DFT results

* orthorhombic indium trihydride (Immm, #71): r2SCAN+D3(BJ) volume 12 Å³ per atom
* Ba2CaLaSb2 (P-4m2): DFT (r2SCAN) (remark: without LO-TO splitting) highest zone-center phonon 161 cm⁻¹
* tetragonal Au-Ga compound Au₄Ga₃ (I4/mmm, #139): hybrid DFT (HSE06) volume 17 Å³ per atom
* rhombohedral cesium rubidium magnesium hydride Cs₂RbMg₃H₉ (R3̄m, #166), -2% uniaxial strain along [11-20]: SevenNet-0 (machine-learned potential) volume 16 Å³ per atom
* hexagonal Cd1 Hg1 Se1 Te1 (P6̄m2, #187): hybrid DFT (HSE06) calculated smallest direct gap 0.769 eV, hole mass (harmonic mean over directions) 0.262 m_e
* Ruddlesden-Popper barium orthostannate, +1% uniaxial strain along [110]: rigid-ion Morse (force field) volume 16 Å³ per atom; vs observed: unstrained Ba2SnO4 (I4/mmm): volume = 16.17 Å³/atom (diffraction)
* rhombohedral Al3 As1 Ga2 N4 (R3m, #160): DFT (PBEsol) volume 13 Å³ per atom
* monoclinic indium gallium aluminum antimonide In₂GaAlSb₄ (Pm, #6): HSEsol calculated smallest direct gap 0.359 eV
* orthorhombic Ba-Sr-Pd-Ag compound BaSrPdAg (Amm2, #38), +2% biaxial strain in the (001) plane, other dimensions held: hybrid DFT (HSE06) lowest optical phonon at the zone centre (negative if imaginary) 55.09 cm⁻¹
* rhombohedral gallium scandium aluminum nitride Ga₂Sc₂AlN₅ (R3m, #160): DFT (PBEsol) electron effective mass 0.35 electron masses
* cubic Ti-Cr-Ni-Al compound TiCrNiAl (F4̄3m, #216): DFT (r2SCAN) density 5.503 g/cm³, mean distance to the nearest neighbour 2.630 Å, lattice constant a 6.073 Å, mean distance from the Cr site to its 8 nearest neighbours 2.630 Å
* CsCl-type magnesium oxide: DFT (r2SCAN) density 3.735 g/cm³, mean distance to the nearest neighbour 2.266 Å, lattice constant a 2.617 Å, shortest distance from Mg to another atom 2.266 Å; vs observed: MgO (Fm-3m): density = 3.5 g/cm³ (theoretical density)
* orthorhombic ordered Sn₀.₁₂₅Si₀.₈₇₅ (Cmm2, #35): DFT (r2SCAN) shear modulus (Hill average) 45.39 GPa, Young's modulus (Hill average) 114.5 GPa, Poisson's ratio (Hill average) 0.262, Vickers hardness (empirical estimate) 6.855 GPa, longitudinal speed of sound in a polycrystal 7.013 km/s
* perovskite KZnF3 (Pm-3m): AFQMC bulk modulus 81 GPa; vs observed: bulk modulus = 77.6 GPa (from measured elastic constants)
* tetragonal platinum gallium silicide PtGaSi (P4/nmm, #129): DFT (PBEsol) lowest optical phonon at the zone centre (negative if imaginary) 93.48 cm⁻¹, resistivity from phonons at 300 K (in the basal plane) 14.79 μΩ cm, resistivity from phonons at 300 K (along c) 19.47 μΩ cm, electron-phonon coupling constant λ 0.594, electrons' mean free path at 300 K 8.082 nm
* cubic niobium osmium arsenide NbOsAs (F4̄3m, #216): GAM calculated band gap 0.2 eV
* SrSi4O9 (C2): DFT (PBEsol) (remark: doubtful) hole mass (harmonic mean over directions) 2.199 m_e
* orthorhombic Ca1 Cl1 I3 Rb2 (Immm, #71): DFT (PBEsol) shear modulus (Hill average) 5.69 GPa, Young's modulus (Hill average) 15.14 GPa, Poisson's ratio (Hill average) 0.331, longitudinal speed of sound in a polycrystal 2.527 km/s, transverse speed of sound in a polycrystal 1.270 km/s
* hexagonal gallium(III) sulfide, +2% biaxial strain in the (0001) plane: DFT (PBEsol) static dielectric constant 10; vs observed: unstrained Ga2S3 (γ, F-43m): static permittivity = 7.5 (298 K, infrared reflectivity)
* tetragonal nickel germanide (P4/nmm, #129): rVV10 (remark: without LO-TO splitting) highest zone-center phonon 262 cm⁻¹
* MgCdSn2P4 (I-4): DFT (LDA) volume 24 Å³ per atom
* tetragonal Mn-Ru compound MnRu (P4/mmm, #123): OFR2 density of states within about 0.4 eV of the Fermi level 1.114 states/eV per atom, largest spin moment on one atom 2.100 μB
* hexagonal diamond Si (P63/mmc): DFT (LDA) lowest optical phonon at the zone centre (negative if imaginary) 94.25 cm⁻¹
* Hf3CuAl3Si2 (P-62m): MACE-MPA-0 (machine-learned potential) volume 16 Å³ per atom
* hexagonal At2 H1 Lu1 (P6₃/mmc, #194), at 1 GPa: HSE06+D3 calculated band gap 3.2 eV
* orthorhombic zinc cadmium mercury selenide ZnCd₂HgSe₄ (Pmm2, #25): PET-OMAD-S+D3(BJ) (machine-learned potential) shear modulus (Hill average) 16.16 GPa, Young's modulus (Hill average) 44.38 GPa, Poisson's ratio (Hill average) 0.373, longitudinal speed of sound in a polycrystal 3.511 km/s, transverse speed of sound in a polycrystal 1.580 km/s, elastic Debye temperature 179.4 K
* hexagonal Ta-Pt-Al compound Ta₂PtAl₃ (P6₃/mmc, #194): HSEsol+SOC calculated band gap 0.0 eV
* DyFe2O6 (P-31m): HISS magnetic moment 0.0 μB per atom
* HfV2N3 (P-6m2): hybrid DFT (HSE06) density of states within about 0.4 eV of the Fermi level 0.246 states/eV per atom
* cubic yttrium tungsten fluoride YWF₆ (Fm3̄m, #225): DFT (PBEsol) formation energy -2.8 eV per atom
* CaHfSb2 (R3m), on the lattice of CaTiSb2: optB86b-vdW calculated band gap 0.0 eV
* rhombohedral Lu-Ru-Ni compound Lu₂RuNi₃ (R3̄m, #166), -1.2% biaxial strain in the (10-10) plane: PET-OMat-S (machine-learned potential) lowest optical phonon at the zone centre (negative if imaginary) 93.71 cm⁻¹